{"formula": "MgTe", "sg": "F-43m", "xc": "perturbation theory (r2SCAN)", "high-frequency dielectric constant ε∞ used in the AMSET calculation": 5.0}
{"formula": "MnNi15Ge4", "sg": "P4/mmm", "xc": "DFT (r2SCAN)", "remark": "the magnetic order is undecided", "magnetization M [μB/atom]": 0.37}
{"formula": "Sr2Nb2O7", "sg": "P-1", "xc": "hybrid DFT (HSE06)", "calculated smallest direct gap [eV]": 5.00, "measured": "Sr2Nb2O7 (layered perovskite, Cmc21): band gap 3.9 eV"}
{"formula": "Sc4N3", "sg": "R-3m", "xc": "DFT (r2SCAN)", "compression modulus [GPa]": 143}
{"formula": "CaBi2Te4", "sg": "R-3m", "xc": "HSEsol", "magnetization M [μB/atom]": 0.00}
{"formula": "Ga4GeSb2Se", "sg": "I-42m", "xc": "AMSET without the carriers' screening of phonons (r2SCAN's bands fitted to HSE06's, with spin-orbit coupling)", "AMSET thermopower at n = 10¹⁹ cm⁻³ and T = 600 K [uV/K]": -201, "polar optical phonon scattering rate of electrons in the pure crystal at 600 K [per ps]": 15.4, "relative contribution of polar optical phonons to electron scattering in the pure crystal at 600 K [%]": 87}
{"formula": "HfZrO (012) surface", "sg": "P2_1/c", "xc": "DFT (r2SCAN)", "γ_surf [J m⁻²]": 2.11}
{"formula": "tetradymite (Bi2Te2S)", "sg": "R-3m", "xc": "hybrid DFT (HSE06)", "calculated smallest direct gap [eV]": 0.84, "measured": "band gap 0.22 eV (polycrystal, from the Seebeck coefficient against temperature)"}
{"formula": "Pb9(ClO4)2F16", "sg": "R-3", "xc": "r2SCAN+rVV10", "G [GPa]": 16, "Young's modulus [GPa]": 43}
{"formula": "InAlP2", "sg": "P-4m2", "xc": "an optimally tuned hybrid (PBE-based, with a spin-orbit correction)", "calculated smallest vertical gap minus fundamental gap at the optimally tuned hybrid level [eV]": 0.23}
{"formula": "Ti3GeO8", "sg": "Amm2", "xc": "DD-r2SCANH with spin-orbit coupling", "Eg^dir − Eg (DD-r2SCANH) [eV]": 0.00}
{"formula": "HfSnO4", "sg": "Cmmm", "case": "temperature: 300", "xc": "DFT-PBEsol", "κL along the c axis at 300 K from the phonon BTE with PBEsol [W/(m K)]": 40.95}